Computed values

LiSbO2 in P4mm by rev-vdW-DF2 -> cell parameter a 3.794 Å, c-axis lattice parameter 4.059 Å, theoretical density 4.566 g/cc, mean nearest-neighbour distance 1.997 Å, average layer spacing d_avg 4.059 Å
TiGeSi2O8 in C2 by MACE-MPA-0 (machine-learned potential) -> G_Hill 26.66 GPa, Hill-averaged Young's modulus 53.75 GPa, highest zone-center phonon frequency of the computed cell 1039 cm-1, Hill-averaged Poisson ratio 0.008, aggregate compressional wave velocity VP 4.615 km/s, transverse elastic wave velocity in the polycrystal 3.250 km/s
(110)-oriented AlCdCuMn surface in P4mm, film 8.0 angstroms in thickness by MACE-MPA-0 (machine-learned potential) -> surface formation energy 1.2 J/m^2
MgNa2SeS in I2_12_12_1 by MACE-MPA-0 (machine-learned potential) -> G_Hill 12.62 GPa, Hill-averaged Young's modulus 32.57 GPa, highest zone-center phonon frequency of the computed cell 289.5 cm-1, formation energy referenced to the P-4m2 phases of Na2MgSe2 and Na2MgS2 0.529 meV/atom, Hill-averaged Poisson ratio 0.290, aggregate compressional wave velocity VP 4.394 km/s
Ga3SbAs2 in P3m1 by PET-OMat-S+D3(BJ) (machine-learned potential) -> volume per atom 25 Å^3/atom
Sn3Ge3Se2STe3 in Cm by PBEsol -> formation energy from the elements -0.3 eV per atom
Sn2MgO3 in P2_1/m by HSE06@PBE -> calculated lowest direct bandgap 1.922 eV
ordered Hf0.5Zr0.5O2 in P-4m2, V_{Zr}× center, referenced to the elemental phases, 24 atoms per supercell, biaxial ε∥ = -0.75% in (001) by LDA -> E_form 17.5 eV
cubic strontium titanate in Pm-3m, V_{O}× center, 40 atoms/cell by PBE (remark: doubtful) -> total spin magnetic moment of the cell 0.370 μB, maximum spin magnetic moment on a single atom 0.149 μB
(11-20)-oriented MoTiC surface in P3m1, film 4.5 angstroms in thickness by PBE -> surface formation energy 2.9 J/m^2
(110)-oriented zincblende Si0.5Ge0.5 surface, 6.0-Å-thick slab passivated with hydrogen by WC -> calculated lowest direct bandgap 1.458 eV
rocksalt strontium sulfide by HSE06@PBE -> calculated lowest direct bandgap 4.062 eV; vs experiment: smallest direct gap 4.83 eV (NaCl structure, 2 K, at X)
(110)-oriented ordered Sc0.75In0.25N surface in P4/mmm, film 4.6 angstroms in thickness by LDA (remark: doubtful: it includes the strain energy of another functional's geometry) -> surface formation energy 1.4 J/m^2
InAl7P2As2Sb4 in Cm by PBEsol -> hole eff. mass (directional harmonic avg.) 0.252 m_e, formation energy referenced to the Pm phases of In4PAsSb2 and Al4PAsSb2 9.307 meV/atom
Al4Ag2MoTi in P4/mmm, W_{Mo} center, 1-in-4 replacement by optB88-vdW (remark: doubtful: it includes the strain energy of another functional's geometry) -> energy of substitution 0.7 eV
α-cristobalite SiO2 in P41212, (001) surface, 5.3 Å film by PBE0@PBE -> valence band maximum below the vacuum level 9.7 eV; vs experiment: SiO2 (amorphous): ionisation energy 9.4 eV
(10-10)-oriented molybdenum monocarbide surface in P6_3/mmc, film 10.0 angstroms in thickness by PBE -> average DOS within approximately ±0.2 eV of the Fermi level 0.397 states/eV per atom
AlGaPAs in R3m, Fe_{Ga} center, 1-in-7 replacement by r²SCAN -> total spin magnetic moment of the cell 5.002 μB, maximum spin magnetic moment on a single atom 3.571 μB
sodium superoxide, (010)-oriented film, about 8 Å thick, with carbon in place of the outermost oxygen by r²SCAN -> electron work function 3.1 eV
Ir2W3Ti3 in Pmm2, Ta_{W} center (site 1 of 2), 16.7% Ta substitution by r²SCAN -> cell parameter a 4.958 Å, cell parameter along the b axis 5.044 Å, c-axis lattice parameter 4.995 Å, average bond length at the dopant site (14 nearest neighbors) 2.919 Å, ΔV/V (per-atom volumes) 0.891 %
SnHfTeSSe2, two-dimensional crystal by PBEsol (remark: doubtful) -> electron work function 5.6 eV
(110)-oriented ordered Zr0.5Ti0.5O2 surface in C2/m, film 7.4 angstroms in thickness by PBEsol -> E_vac − E_CBM 3.8 eV
Cu3Se2 in P-42_1m by PBEsol -> cell parameter a 6.238 Å, c-axis lattice parameter 4.333 Å, theoretical density 6.867 g/cc, mean nearest-neighbour distance 2.420 Å, shortest interatomic distance d_min 2.399 Å; vs experiment: a = 6.402, c = 4.276 Å (umangite, tetragonal), density 6.604 g/cm³ (umangite, X-ray density)
zirconium disulfide in P6_3mc, two-dimensional crystal, layer number N = 1 by PBE+D3(BJ) -> valence band maximum below the vacuum level 6.4 eV; vs experiment: ZrS2 (P-3m1): ionisation energy 6.9 eV (single crystal, (001) face, photoemission threshold)
InGaS2 in R3m, sheet, 4 layers by HSE06@PBE -> calculated Eg 1.5 eV
Mg4AsCl5 in P-62m by LDA -> bulk modulus B 42 GPa
(001)-oriented Au2Cu surface in C2/c, film 6.8 angstroms in thickness by PBEsol -> surface formation energy 1.1 J/m^2
(111)-oriented L12 Au3Pd surface in Pm-3m, film 9.5 angstroms in thickness by PBE (remark: doubtful: the reference from which the result counts may be unsound) -> surface formation energy 0.9 J/m^2
GaFeLuO4 in R3m by PBE (remark: doubtful) -> average DOS within approximately ±0.4 eV of the Fermi level 0.428 states/eV per atom, spin polarization near the Fermi level -96.00 %
Ga5Al2PAs6 in Cm, Si substituting for Al (site 2 of 2), 1 in 6 by PBE -> cell parameter a 7.011 Å, cell parameter along the b axis 4.048 Å, c-axis lattice parameter 23.12 Å, average bond length at the dopant site (4 nearest neighbors) 2.431 Å, ΔV/V (per-atom volumes) 0.402 %
BiPb2Sb3O6S6 in P1 by r²SCAN -> formation energy from the elements -0.8 eV per atom
In2B3AlAs6 in Cm by LDA -> formation energy from the elements 0.1 eV per atom